Simulation summary

[SCC-DFTB (tight binding)] hexagonal diamond silicon, under biaxial strain of -1.5% in the (0001) plane (remark: without LO-TO splitting): highest zone-center phonon frequency = 515 cm-1; vs observed: unstrained Si (4-layer polytype, P63/mmc): highest zone-centre phonon 516 cm⁻¹ (powder, Raman at room temperature)
[PBEsol] NaCl-type tin selenide, -0.75% strain applied along the [001] axis (remark: without LO-TO splitting): highest zone-center phonon frequency = 51 cm-1
[PET-OMat-S (machine-learned potential)] Be2S3SeZn2 (P3m1) (remark: without LO-TO splitting): highest zone-center phonon frequency = 587 cm-1
[GFN1-xTB (tight binding)] Al4As5Ga (R3m) (remark: without LO-TO splitting): highest zone-center phonon frequency = 366 cm-1
[PBE] BaClCu2P (I4mm) (remark: without LO-TO splitting): highest zone-center phonon frequency = 394 cm-1
[PBEsol] Hg5Se4Te (I-4m2), +2% strain along [001], no Poisson relaxation (remark: without LO-TO splitting): highest zone-center phonon frequency = 158 cm-1
[PBEsol] GaInP2 (P3m1) (remark: without LO-TO splitting): highest zone-center phonon frequency = 352 cm-1; vs observed: GaInP2 (alloy, F-43m): highest zone-centre phonon 372 cm⁻¹ (infrared transmission)
[r2SCAN+rVV10] MoSe4W (P-6m2) (remark: without LO-TO splitting): highest zone-center phonon frequency = 354 cm-1
[SevenNet-0 (machine-learned potential)] Al2GaBNSb3 (Amm2) (remark: without LO-TO splitting): highest zone-center phonon frequency = 598 cm-1
[LDA] BGaNP (P-6m2) (remark: without LO-TO splitting): highest zone-center phonon frequency = 987 cm-1
[PET-OMat-S (machine-learned potential)] Co3MgO4 (Amm2) (remark: not the ground state; without LO-TO splitting): highest zone-center phonon frequency = 561 cm-1
[PBE] alpha-tin (Fd-3m), +0.8% strain applied along the [001] axis (remark: without LO-TO splitting): highest zone-center phonon frequency = 173 cm-1; vs observed: Sn (diamond cubic (alpha-Sn), Fd-3m): highest zone-centre phonon 198 cm⁻¹ (film, 300 K, Raman spectroscopy)